Calculated properties

We ran HSE on Ba2YTaO6 [I4/m, tetragonal] and found that its softest optical mode frequency at q = 0 (negative if unstable) is 16.67 cm^-1.
When Ca2CoPtN [P4/mmm, tetragonal] is calculated with r²SCAN, the calculated E_gap is 0.00 eV.
We ran DSH on Zr2TaNb5O12 [P1, triclinic] and found that its calculated E_gap is 2.29 eV.
We ran HISS on NiGe [P4/nmm, tetragonal] (-3% (110) biaxial strain) and found that its calculated E_gap is 0.00 eV.
We ran GGA-PBEsol on LaCuS2 [Pmma, orthorhombic] and found that its ΔEf is -1.33 eV atom⁻¹.
We ran SevenNet-0 (machine-learned potential) on NiCuSn4 [P4/mmm] (+1.2% shear strain between [110] and [001]) (remark: without LO-TO splitting) and found that its highest optical phonon frequency at Γ is 134 cm^-1.
In the lab, CsCu3O2 (P-3m1) shows a volume of 21.65 Å³/atom (diffraction). We ran PBEsol+D3(BJ) on CsCu3O2 [P-3m1, trigonal] and found that its volume per atom is 18.9 A^3/atom.
We ran r²SCAN on Ca2LaTaO6 [C2/m, monoclinic] and found that its ΔEf is -3.34 eV atom⁻¹.
We ran HSE on BVO4 [I-4, tetragonal] (remark: without LO-TO splitting) and found that its highest optical phonon frequency at Γ is 1125 cm^-1.
When In3Al2P2Sb3 [R3m] is calculated with GAM, the volume per atom is 30.5 A^3/atom.
We ran LAK on AlSiCN [P3m1] and found that its volume per atom is 10.4 A^3/atom.
When CrSnO2 [P63/mmc, hexagonal] (+0.75% (11-20) biaxial strain) is calculated with PET-OMat-S (machine-learned potential), the volume per atom is 14.1 A^3/atom.
We ran HSE on In4AlP4Sb [Imm2, orthorhombic] and found that its conduction-band effective mass is 0.09 m₀.
We ran optB86b-vdW on Al3BP4 [P-4m2, tetragonal] (with the lattice vectors of Ga3BP4) and found that its calculated direct band gap is 0.945 eV.
We ran HSE06+D3(BJ) on Ta6Te3S [Amm2, orthorhombic] (under uniaxial strain of -3% in the [010] direction) (remark: doubtful) and found that its E(ε) − E(0) is 14.72 meV atom⁻¹.
We ran EAM (force field) on WAg3 [Pmmm, orthorhombic] and found that its Voigt–Reuss–Hill shear modulus is 34.40 GPa, its Young's modulus E in the Hill approximation is 94.32 GPa, its Hill-averaged Poisson ratio is 0.371, its polycrystalline longitudinal elastic wave velocity vl is 3.715 km/s, its polycrystalline transverse sound velocity is 1.681 km/s and its elastic-constant Debye temperature TD is 218.2 K.